{"formula": "PtSe2", "case": "free-standing 2D crystal, +1% in-plane uniaxial strain perpendicular to the shortest lattice vector, other dimensions fixed", "xc": "HSEsol", "ionization energy [eV]": 6.21}
{"formula": "orthorhombic YGdCuO4", "sg": "Cmcm, no. 63", "xc": "MACE-MPA-0 (machine-learned potential)", "volume [Å³/atom]": 12.9}
{"formula": "monoclinic Ti3NiSi4", "sg": "Pm, no. 6", "case": "(001) biaxial strain, ε = +2%", "xc": "GGA-PBEsol", "lattice constant a [Å]": 5.039, "lattice constant b [Å]": 3.945, "lattice constant c [Å]": 5.744, "density [g/cm³]": 4.728, "mean distance to the nearest neighbour [Å]": 2.449, "shortest distance from Ti to its first shell of neighbours [Å]": 2.530}
{"formula": "ThCr2Si2-type BaPd2As2", "sg": "I4/mmm", "case": "started as I4/mmm", "xc": "SevenNet-l3i5 (machine-learned potential)", "energy of formation [eV/atom]": -0.77}
{"formula": "trigonal SrAl2Si2", "sg": "P-3m1, no. 164", "case": "P = 1.5 GPa", "xc": "PET-OMAD-S (machine-learned potential)", "volume [Å³/atom]": 21.6}
{"formula": "hexagonal Co2Pt2GaGe", "sg": "P-6m2, no. 187", "case": "lattice fixed to that of Co2Pt2SiGe", "xc": "GGA-PBEsol", "mean distance to the nearest neighbour [Å]": 2.466, "mean distance from the Ga site to its 11 nearest neighbours [Å]": 2.616}
{"formula": "tetragonal PdCo2", "sg": "I4/mcm, no. 140", "xc": "GGA-PBEsol", "energy of formation [eV/atom]": 0.48}
{"formula": "VWO5", "sg": "I4mm", "case": "on the lattice of SnWO5", "xc": "GGA-PBEsol", "net moment [μB/atom]": 0.13}
{"formula": "orthorhombic ZrTiMo2Si4", "sg": "Pmm2, no. 25", "xc": "GGA-PBEsol", "volume [Å³/atom]": 15.4}
{"formula": "trigonal VSn4S9Se", "sg": "P3m1, no. 156", "xc": "HSE03", "net moment [μB/atom]": 0.07}
{"formula": "monoclinic HfZrSiGe", "sg": "Pm, no. 6", "case": "(001) biaxial strain, ε = -2%", "xc": "LAK", "theoretical band gap [eV]": 0.00}
{"formula": "tetragonal HfZrO4", "sg": "I41/a, no. 88", "case": "[001] axis strained uniaxially by +1.2%", "xc": "GGA-PBEsol", "energy relative to the unstrained cell [meV/atom]": 1.285, "uniaxial stress, positive in tension [GPa]": 3.492}
{"formula": "Mg6S3SeTe2", "sg": "P3m1", "xc": "GGA-PBEsol", "mean electron mass [m_e]": 0.23}
{"formula": "rhombohedral GeSb2Te4", "sg": "R-3m, no. 166", "case": "[1-100] axis strained uniaxially by +1%", "xc": "SevenNet-l3i5 (machine-learned potential)", "energy relative to the unstrained cell [meV/atom]": 0.036, "uniaxial stress, positive in tension [GPa]": 0.084}
{"formula": "rock-salt SnTe", "case": "[110] axis strained uniaxially by +2.4%", "xc": "DFT-LDA", "volume [Å³/atom]": 31.1, "experiment": "unstrained SnTe (Fm-3m): volume 31.55 Å³/atom (diffraction)"}
{"formula": "orthorhombic WTi2VS8", "sg": "Cmm2, no. 35", "case": "(001) biaxial strain, ε = +1.2%", "xc": "r²SCAN", "theoretical band gap [eV]": 0.00}